DFT results

When GaNi2Mg in Fm-3m is calculated with DFT-PBEsol, the average volume per atom is 12 Å³ per atom.
We ran PET-OMat-S (machine-learned potential) on Ag3Pt4W in I4/mmm and found that its average volume per atom is 16 Å³ per atom.
We ran DFT-PBEsol on Mg4PdZn2 in R-3m and found that its average volume per atom is 18 Å³ per atom.
We ran rVV10 on beta-InSe in P63/mmc (-2% uniaxial strain along [0001]) and found that its average volume per atom is 31 Å³ per atom.
We ran WC on Co2LuAs2 in I4/mmm and found that its average volume per atom is 15 Å³ per atom.
We ran rev-vdW-DF2 on SiP in P-3m1 and found that its average volume per atom is 21 Å³ per atom. When SiP (Cmc21) is measured, the volume is 20.64 Å³/atom (293 K, diffraction).
We ran DFT-r2SCAN on cubic titanium trialuminide (under uniaxial strain of -2% in the [110] direction) and found that its average volume per atom is 15 Å³ per atom.
We ran PET-OMat-S (machine-learned potential) on ordered SrZnIn0.5Ga2.5 in C2 and found that its average volume per atom is 22 Å³ per atom.
When Al6Si5 in R-3c (under uniaxial strain of +2% in the [0001] direction) is calculated with DFT-HSE06, the average volume per atom is 19 Å³ per atom.
When AgCu2GaTe4 in Amm2 is calculated with DFT-PBEsol, the average volume per atom is 27 Å³ per atom.
We ran DFT-PBEsol on Zn2HgTe3 in P1 (+1.2% uniaxial strain along [001]) and found that its average volume per atom is 27 Å³ per atom.
When Cs2NaMnClF5 in I4mm is calculated with DFT-r2SCAN, the average volume per atom is 19 Å³ per atom.
When Ac2ZnO4 in I4/mmm (+0.5% isotropic strain within the (001) plane) is calculated with DFT-r2SCAN, the average volume per atom is 15 Å³ per atom.
We ran DFT-r2SCAN on Sn2Nb5V in P-4m2 (-0.8% isotropic strain within the (100) plane) and found that its average volume per atom is 18 Å³ per atom.
We ran r²SCAN+rVV10 on FePSe4 in C2/m and found that its average volume per atom is 20 Å³ per atom.
We ran DFT-r2SCAN on ordered HgBeS1.5Te0.5 in P4mm and found that its average volume per atom is 21 Å³ per atom.
When Ta3CoNi2Si3 in P3m1 is calculated with SG4, the average volume per atom is 15 Å³ per atom.
We ran MACE-MPA-0 (machine-learned potential) on Fe13Ge3 in Pm-3m (-0.75% biaxial strain in the (001) plane) and found that its average volume per atom is 12 Å³ per atom.
We ran SevenNet-l3i5 (machine-learned potential) on Si2CN4 in Aea2 (under uniaxial strain of +0.5% in the [010] direction) and found that its average volume per atom is 13 Å³ per atom.
When Al4Zr5 in P63/mcm is calculated with EAM (force field), the average volume per atom is 22 Å³ per atom.
We ran SevenNet-0 (machine-learned potential) on Cu3Ni5 in Cmmm and found that its average volume per atom is 11 Å³ per atom.
When ordered In0.5Al0.5As in P3m1 (-3% isotropic strain within the (11-20) plane) is calculated with DFT-r2SCAN, the average volume per atom is 25 Å³ per atom.
We ran DFT-r2SCAN on indium monosulfide (InS) in Pnnm (under uniaxial strain of -3% in the [100] direction) and found that its average volume per atom is 24 Å³ per atom. Experiment gives unstrained InS (Pnnm) a volume of 23.29 Å³/atom (diffraction).
We ran SevenNet-0 (machine-learned potential) on ordered Ga0.6Al0.4P0.8Sb0.2 in R3m and found that its average volume per atom is 22 Å³ per atom.
When Cu6SiGe in Pmm2 (-2% uniaxial strain along [100]) is calculated with MACE-MPA-0 (machine-learned potential), the average volume per atom is 12 Å³ per atom.
When NiGdO2 in P4/mmm (pressure: 12 GPa) is calculated with DFT-PBEsol, the average volume per atom is 11 Å³ per atom.
When Co2PtFeMn2 in P4mm is calculated with MACE-MPA-0 (machine-learned potential), the average volume per atom is 13 Å³ per atom.
When Ti6CSe2 in C2/m (-1.2% isotropic strain within the (001) plane) is calculated with DFT-PBEsol, the average volume per atom is 14 Å³ per atom.
When AlIn5As4Sb2 in P3m1 is calculated with optB88-vdW, the average volume per atom is 31 Å³ per atom.
We ran DFT-r2SCAN on PbCd6S3Te4 in R3m and found that its average volume per atom is 32 Å³ per atom.
We ran DFT-HSE06 on Sr2CaPBi in P4/mmm and found that its average volume per atom is 36 Å³ per atom.
We ran DFT-PBEsol on Y5Ge2O12 in C2/m and found that its average volume per atom is 13 Å³ per atom.